Calculated properties

formula; symmetry; case; functional; remark; result; experimental value
PdHg; Pm-3m; -; r2SCAN meta-GGA; -; net spin moment 0.00 μB per atom; -
MnTiI5; P2/c; -; r2SCAN+U+rVV10; -; E_form -0.78 eV/atom; -
Lu2Si2O7; C2/m; -; r2SCAN, quasi-harmonic to first order; -; "r²SCAN orientation-averaged coefficient of linear thermal expansion at 300 K 2.1 ×10⁻⁶ K⁻¹; r²SCAN mean coefficient of linear thermal expansion (CLTE) between 300 and 1000 K 3.3 ×10⁻⁶ K⁻¹; mode-averaged Grüneisen parameter at 300 K calculated with the r²SCAN functional 0.43"; linear thermal expansion coefficient 5.4 10⁻⁶/K (polycrystal, 295 to 1523 K, dilatometry up to 1250 °C)
monoclinic U₃ON₂; C2/m, No. 12; -; r2SCAN meta-GGA; -; average volume per atom 14.7 A^3/atom; -
Na2AgPO4; I-42m; -; r2SCAN meta-GGA; -; average volume per atom 13.6 A^3/atom; -
monoclinic Ba₂BiO₃I; C2/m, No. 12; -; r2SCAN+rVV10; -; net spin moment 0.00 μB per atom; -
orthorhombic strontium manganese aluminum oxide (Sr₂MnAlO₅); Pnma, No. 62; -; r2SCAN+U; -; "crystal density 4.75 g/cm^3; energy relative to competing phases 3 meV atom⁻¹"; -
rhombohedral palladium zirconium fluoride (PdZrF₆); R3̄, No. 148; compare: mixture; PBEsol against the same mixture; -; PBEsol energy relative to the mixture of competing phases 43 meV atom⁻¹; -
Sr2YTaO6; P21/c; -; r2SCAN meta-GGA; -; "crystal density 6.38 g/cm^3; energy relative to competing phases -50 meV atom⁻¹; atomisation energy per atom 6.74 eV/atom"; -
orthorhombic iron niobium oxide (FeNbO₃); Pnma, No. 62; -; r2SCAN+U; -; E_form -2.22 eV/atom; -
monoclinic Na₂(N₃)I; P2₁/c, No. 14; -; r2SCAN+rVV10; -; net spin moment 0.00 μB per atom; -
trigonal PoSeS; P3m1, No. 156; -; r2SCAN+rVV10; -; net spin moment 0.00 μB per atom; -
Rb2TlLu(PO4)2; P-3m1; -; r2SCAN meta-GGA; -; E_form -2.62 eV/atom; -
tetragonal mercury bromide (HgBr₄); I4/m, No. 87; -; r2SCAN+D4; -; average volume per atom 30.8 A^3/atom; -
orthorhombic copper zinc chloride (Cu₂ZnCl₄); Pmn2₁, No. 31; -; r2SCAN meta-GGA; -; net spin moment 0.00 μB per atom; -
triclinic sodium rhenium chloride (Na₂ReCl₆); P1̄, No. 2; -; r2SCAN+rVV10; -; "largest atomic magnetic moment 1.14 μ_B; μ_0M_s 0.00 T; energy gain of the FM state over the most stable alternative spin configuration -108 meV per magnetic atom"; -
LiVF3; Pmn21; -; r2SCAN+U; -; "largest atomic magnetic moment 2.26 μ_B; μ_0M_s 0.00 T; energy gain of the FM state over the most stable alternative spin configuration -11.8 meV per magnetic atom"; -
Mn9O8F2; Amm2; -; r2SCAN+U; -; E_form -2.09 eV/atom; -
cubic calcium gadolinium antimonide (Ca₃GdSb₃); P2₁3, No. 198; -; r2SCAN meta-GGA; -; average volume per atom 30.0 A^3/atom; -
rhombohedral nickel cobalt oxide (Ni₂Co₃O₈); R3̄m, No. 166; element: Li; r2SCAN+U; -; "average binding energy of interstitial Li 4.31 eV/atom; average Li intercalation voltage 4.31 V; relative volume change on filling with lithium -0.1 %; inserted Li per f.u. 1; ΔE vs. competing phases (Li-filled host) 67 meV atom⁻¹"; -
tetragonal iron sulfide (Fe₃S₄); I4̄2m, No. 121; -; r2SCAN meta-GGA; -; largest atomic magnetic moment 3.43 μ_B; Fe3S4 (Fd-3m): ordered moment 3.25 μB (for Fe, 10 K, neutron powder diffraction)
monoclinic Gd₃O₂Cl₅; P2₁/m, No. 11; -; r2SCAN+rVV10; the magnetic order is undecided; "largest atomic magnetic moment 6.86 μ_B; μ_0M_s 0.00 T; energy gain of the FM state over the most stable alternative spin configuration -2 meV per magnetic atom"; -
trigonal Ti₂PTe₂; P3̄m1, No. 164; -; rev-vdW-DF2; -; average volume per atom 22.0 A^3/atom; -
tetragonal gadolinium copper silicide (GdCu₂Si₂); I4/mmm, No. 139; -; r2SCAN meta-GGA; -; "elastic shear modulus 80.3 GPa; modulus of elasticity in tension 198 GPa"; -